First-principles data

ScNbB2 (Pmn21, #31), (100)-oriented surface, 9.5 Å thin film; DFT (PBE); density of states within about 0.2 eV of the Fermi level: 0.584 states/eV per atom
ordered W0.5Mo0.5O3 (Cmm2, #35); DFT (PBEsol) (remark: doubtful); static dielectric constant: 23
Nb2CN (P4/mmm); DFT-LDA (remark: doubtful: it includes the strain energy of another functional's geometry); formation energy: -1.0 eV/atom
Y2CoGa8 (P4/mmm, #123); DFT (r2SCAN); density of states within about 0.4 eV of the Fermi level: 0.331 states/eV per atom
GeCr2SiSe6, free-standing 2D crystal; DFT-LDA; largest spin moment on one atom: 3.378 μB
IrPd (P4/mmm), (110) surface, 7.8 Å film; DFT (PBEsol) (remark: doubtful: it includes the strain energy of another functional's geometry); surface energy: 2.5 J/m2
MnBi2Se4 (P-1, #2), Sb_Bi (7-fold site), 1 of 8 replaced; MACE-MPA-0 (machine-learned potential) (remark: not the ground state); substitution energy: 0.3 eV
L12 Fe3Pt (Pm-3m, #221), (111)-oriented surface, 4.2 Å thin film; DFT (PBEsol); density of states within about 0.2 eV of the Fermi level: 1.270 states/eV per atom; spin polarisation near the Fermi level: -63.48 %; largest spin moment on one atom: 2.774 μB
YScTa2O8 (P2), neutral Sc-on-Ta antisite (site 2 of 2), 24-atom cell; hybrid DFT (HSE06); calculated widest gap near the Fermi level: 4.263 eV; calculated gap between filled and empty levels: 1.007 eV; net spin moment of the cell: 2 μB; largest spin moment on one atom: 0.659 μB
ordered Sn0.5Ge0.5O2 (Cmmm, #65), (010)-oriented surface, 16.4 Å thin film; DFT (PBEsol); mean distance to the nearest neighbour: 1.933 Å; distance between the film's outermost nuclei: 15.67 Å; shortest distance between two atoms: 1.851 Å
tantalum (Im-3m, #229); PET-OMat-S (machine-learned potential); volume: 18 Å³/atom [expt.: volume 18.01 Å³/atom (diffraction)]
rock-salt sodium fluoride, Cl_F, 1 of 16 replaced; DFT (PBEsol); substitution energy: 2.5 eV
β-molybdenum diboride (R-3m, #166); DFT (PBEsol); lattice constant a: 3.003 Å; lattice constant c: 20.80 Å; density: 7.212 g/cm³; mean distance to the nearest neighbour: 1.931 Å; shortest distance between two atoms: 1.734 Å [expt.: a = 3.012, c = 20.94 Å (powder XRD), density 7.12 g/cm³ (rhomb)]
rhombohedral sodium niobate (R3c, #161); DFT (PBEsol); mean electronic relative permittivity: 5.418; long-wavelength refractive index (mean over directions): 2.328; birefringence (extraordinary less ordinary index): -0.066
AgPd2AuSn2 (P-3m1, #164); DFT (PBEsol); lattice constant a: 4.643 Å; lattice constant c: 5.661 Å
ordered Mg0.2Zn0.8Te (Cm, #8), neutral V_Zn (site 1 of 4), 30 atoms per supercell, pure elements as reference; PET-OMat-S (machine-learned potential); formation energy: 2.2 eV